Simulation summary

compound & symmetry & system & method & volume [Å³ per atom] & measured \\
\hline
Hf$_4$S$_6$Se$_4$V & No. 156 & - & r²SCAN+D3(BJ)-ATM & 22.8 & - \\
Na$_2$SSe$_3$SnZr & No. 6 & - & DFT-HSE06 & 24.3 & - \\
ruthenium(IV) oxide (RuO$_2$) & No. 136 & uniaxial strain ∥ [100]: +1% & HSE12s & 10.1 & unstrained RuO2 (P42/mnm): volume = 10.46 Å³/atom (diffraction) \\
AgAuHfZn & No. 44 & - & DFT-PBEsol & 17.0 & - \\